formula & symmetry & theory & calculated bandgap [eV] & experimental value \\
\hline
tetragonal lanthanum copper oxytelluride (LaCuOTe) & P4/nmm & hybrid DFT (HSE06) & 2.17 & band gap = 2.4 eV (powder, optical measurement) \\